Task: estimate the r2SCAN result for La₅Pb₃C (space group P6₃/mcm).
Answer: density 7.85 g/cc and density of states at the Fermi energy 0.748 per eV per atom

Task: estimate the r2SCAN+rVV10 result for CaSiP2 (space group I-42d).
Answer: magnetization M 0.00 Bohr magnetons per atom

Task: estimate the a calculation of effective masses (r2SCAN on HSE06's structure, without spin-orbit coupling) result for Cs₂RhTlH₆ (space group Fm3̄m).
Answer: ⟨mh*⟩ 6.33 m_0, DOS effective mass of electrons mde 6.10 m_0, electron effective mass in the lightest direction 0.52 m_0, heaviest principal electron mass 0.52 m_0, energy separation to the next conduction band at the CBM 0.00 eV and density of states effective mass of holes mdh 6.68 m_0

Task: estimate the r2SCAN result for YbPdSn (space group Pnma).
Answer: formation energy per atom -0.89 eV/atom

Q: What does r2SCAN give for La₅Ge₃ (space group P6₃/mcm)?
A: The maximum local moment m_max is 0.14 Bohr magnetons, the magnetisation μ0M is 0.06 T, the magnitude of the spin polarisation P at the Fermi energy is 26 % and the magnetic energy difference ΔE = E_other − EFM (lowest-energy other order) is 5 meV per magnetic atom.

Q: What does r2SCAN+rVV10 give for CaSb2Te4 (space group R-3m) (remark: without LO-TO splitting)?
A: The highest phonon wavenumber at q = 0 (without LO–TO splitting) is 206 cm-1.

Q: What does r2SCAN give for SrBiI (space group P4/nmm)?
A: The spectral width of the transparent region above the lowest plasmon frequency is 0.03 eV, the hyperbolic window width ΔE is 2.10 eV, the C* value in CIELAB colour space is 50, the lightness index L* is 78, the a* (+ red, − green) is 4 and the b* color value (+ yellow, − blue) is 50.

Q: What does r2SCAN give for NaZn₃ScS₅ (space group R3m) (temperature: 300)?
A: The lattice thermal conductivity along the most conductive direction at 300 K (BTE, r2SCAN) is 7.55 W/m·K, the lattice thermal conductivity along the least conductive direction at 300 K (r2SCAN) is 3.02 W/m·K, the ratio of the largest to the smallest principal lattice thermal conductivity at 300 K calculated with r2SCAN is 2.5, the r2SCAN-BTE orientationally averaged lattice thermal conductivity at 300 K in the isotopically pure limit is 6.22 W/m·K, the mode-averaged phonon linewidth normalized by frequency at 300 K with the r2SCAN meta-GGA is 1.8 % and the wave-like tunneling fraction of the lattice thermal conductivity at 300 K from the Boltzmann transport equation with r2SCAN is 4 %.

Task: estimate the phonons alone in r2SCAN, at 300 K result for LaThB2N2 (space group Amm2).
Answer: r2SCAN electron mean free path at 300 K 13.6 nm

Task: estimate the r2SCAN result for TlAgSe (space group Pnma).
Answer: formation energy per atom -0.31 eV/atom
In the lab, TlAgSe (Pnma) shows a formation enthalpy of -74.3 kJ/mol (298 K, EMF).

Task: estimate the r2SCAN result for CsNbMoO₆ (space group P4₁).
Answer: piezoelectric coefficient e33 along the direction of its maximum 2.83 C m⁻², largest d33 over all crystal orientations 30.2 pC/N, largest g33 over all crystal orientations 126.8 mV m/N, maximum shear-mode piezoelectric charge coefficient 49.9 pC/N, hydrostatic piezoelectric charge coefficient 23.8 pC/N and maximum thickness-extensional electromechanical coupling k_t² 33.4 %

Task: estimate the PBEsol result for LiPd₃H₄ (space group Pm3̄m).
Answer: density 8.50 g/cc and density of states at the Fermi energy 0.28 per eV per atom